DFT results

DFT (PBEsol) predicts that MgHgS₂ (R3m) has an average volume per atom of 24 Å^3/atom.
HSE06+D3 predicts that CS₂ (P4₂/mnm) has an average volume per atom of 31 Å^3/atom.
DFT (r2SCAN) gives Pb2Ge3 (R3m) an average volume per atom of 30 Å^3/atom.
DFT (r2SCAN) predicts that tetragonal CsO₂ (I4/mmm) (+2.4% biaxial strain parallel to (001)) has an average volume per atom of 24 Å^3/atom. When unstrained CsO2 (I4/mmm) is measured, the volume is 24.55 Å³/atom (diffraction).